A (100) slab of Rb2AuCuTe2 (~8 Å thick, indexed on the ordered crystal's axes, outermost Rb replaced by Tl) was studied in DFT (PBEsol), where its electron affinity equals 4.28 eV.
Within r2SCAN meta-GGA, monoclinic NaO2Cl(100) (space group C2/c) (14.5 Å thick film) is found to have an ionization energy of 5.49 eV.
Within DFT (PBEsol), trigonal NaGeBiTe3(11-20) (space group P3m1) (4.3 Å thick film) is found to have an electron affinity of 3.36 eV.
monoclinic Mg4RhAu (space group P2/m) was studied in PBEsol+DMFT, where its largest paramagnetic-state d-shell local moment at long times equals 0.060 μB, its maximum instantaneous local moment of a d shell equals 0.928 μB and its ratio of the quasiparticle effective mass to the band mass equals 1.046.
Within DFT-LDA, the (100) surface of Hf2Si (space group I4/mcm) (13.0 Å film) is found to have a calculated energy gap of 0.00 eV.
Within r²SCAN+rVV10, orthorhombic Mg3PdAu(010) (space group Cmcm) (7.9 Å thick film) (remark: doubtful: it includes the strain energy of another functional's geometry) is found to have a surface energy per unit area of 0.86 J m⁻².
monoclinic TaTi2SnS8 (space group P2/m) was studied in rev-vdW-DF2, where its volume per atom equals 20.1 Å3/atom.
The (001) surface of KLiCu2Br4 (space group I222) (12.5 Å film) was studied in HSE12s, where its calculated energy gap equals 3.91 eV.
Within r²SCAN+SOC, cubic MgScAu2(110) (space group Fm-3m) (7.0 Å thick film) is found to have a DOS within ~0.2 eV of E_F of 0.472 states/eV per atom.
La3Ga5SnO14 (space group P321) was studied in HSE06 hybrid DFT, where its lattice constant a equals 8.281 Å, its c lattice constant equals 5.164 Å, its ρ_calc equals 6.000 g/cc, its average nearest-neighbor distance ⟨d_NN⟩ equals 1.925 Å and its average distance between Ga and its 4 nearest neighbours equals 1.849 Å. Experimentally, it has a = 8.251, c = 5.146 Å (diffraction).
Within vdW-DF3-opt2, the (110) surface of Zr2TiNi (space group P4mm) (8.7 Å film) is found to have a DOS within ~0.2 eV of E_F of 1.200 states/eV per atom.
rhombohedral W4C3(11-20) (space group R-3m) (6.0 Å thick film) was studied in r²SCAN+rVV10, where its calculated energy gap equals 0.00 eV.
A neutral vacant Te site (next to 2 Zn) in monoclinic Cd2SnZn2Te5 (space group Cm) (supercell size: 30 atoms) was studied in DFT (PBEsol), where its calculated largest energy gap near the Fermi level equals 0.412 eV and its calculated highest occupied to lowest unoccupied eigenvalue gap equals 0.412 eV.
Cs2PtSSe (space group Imm2) was studied in SCAN, where its formation energy per atom equals -1.09 eV/atom.
Within HSE06 hybrid DFT, the (010) surface of In4GaP4As (space group Imm2) (8.2 Å film) is found to have an electron affinity of 3.76 eV.
orthorhombic Co3Pt2Cu3 (space group Pmmm) was studied in r2SCAN meta-GGA, where its DOS within ~0.4 eV of E_F equals 0.537 states/eV per atom, its spin polarisation in the vicinity of the Fermi level equals -56.50 % and its largest local spin magnetic moment μ_spin equals 2.080 μB.
Within DFT (PBEsol), an Al atom occupying a Ga lattice site (8-fold site) in tetragonal Ca2Au4AgGa3 (space group P-4m2) (8.33% Al-doped) is found to have a DOS within ~0.4 eV of E_F of 0.418 states/eV per atom.
A (010) slab of TiNb3Ga2 (~13 Å thick, indexed on the ordered crystal's axes) was studied in BEEF-vdW, where its DOS within ~0.2 eV of E_F equals 1.000 states/eV per atom.
Within r2SCAN meta-GGA, CaAuAs (space group P63mc) (remark: doubtful) is found to have a lowest ω_opt(Γ) (< 0 if imaginary) of 26.35 1/cm.
Within DFT (PBEsol), monoclinic Pt7Ni5 (space group P2/m) (remark: doubtful: it relaxed to a cell whose proportions differ from the given one's by over 8%) is found to have a DOS within ~0.4 eV of E_F of 1.502 states/eV per atom, a spin polarisation in the vicinity of the Fermi level of -33.39 % and a largest local spin magnetic moment μ_spin of 0.703 μB.
Within DFT (PBEsol), tetragonal CrRh2(001) (space group I4/mmm) (11.0 Å thick film) is found to have an E_vac − E_F of 4.73 eV.
Within MEAM (force field), tetragonal CrNi4 (space group I4/m) (remark: without LO-TO splitting) is found to have a highest optical phonon frequency at Γ of 292 1/cm.
Within r2SCAN meta-GGA, a Hg atom occupying an In lattice site (site 3 of 3) in triclinic In6AlPSb6 (space group P1) (site fraction 1/12) is found to have a substitutional energy of 1.07 eV.
Within HSE06 hybrid DFT, hexagonal LiSrP(11-20) (space group P6_3/mmc) (10.9 Å thick film) is found to have an electron affinity of 2.18 eV.
Within DFT (PBEsol), a (110) slab of BaPdGa (~10 Å thick, indexed on the ordered crystal's axes, outermost Ba replaced by Sr) is found to have an average nearest-neighbor distance ⟨d_NN⟩ of 2.647 Å, a thickness excluding van der Waals radii of 8.503 Å and a nearest-neighbour separation between a substitutional atom and the host film of 2.864 Å.
1T-stannic sulfide was studied in PBEsol+D3(BJ), where its calculated E_g (direct) equals 1.830 eV. Measurements on SnS2 (P-3m1) find a smallest direct gap of 2.88 eV (CdI2 type (C6), direct transition, optical absorption).
monoclinic PtTe5(100) (space group P2/m) (10.2 Å thick film) was studied in HISS, where its DOS within ~0.2 eV of E_F equals 0.460 states/eV per atom.
Within r²SCAN+D3(BJ), a Be atom occupying a Si lattice site in orthorhombic silicon(IV) selenide (site fraction 1/12) is found to have a substitutional energy of 1.82 eV.
A neutral Rh vacancy (6-fold site) in AgRh5Se8 (space group I-4m2) (28-atom cell) was studied in r²SCAN+SOC, where its DOS within ~0.4 eV of E_F equals 0.522 states/eV per atom.
Within PET-OMAD-S (machine-learned potential), Zr3Ti3Sn2 (space group Pm) is found to have a volume per atom of 19.6 Å3/atom.
tetragonal Rb2NiCl5(100) (space group I4mm) (7.0 Å thick film) was studied in HISS, where its ionization energy equals 8.09 eV.
Within DFT (PBEsol), a (010) slab of TiPd (~11 Å thick, indexed on the ordered crystal's axes, outermost Pd replaced by Ni) is found to have a DOS within ~0.2 eV of E_F of 1.304 states/eV per atom.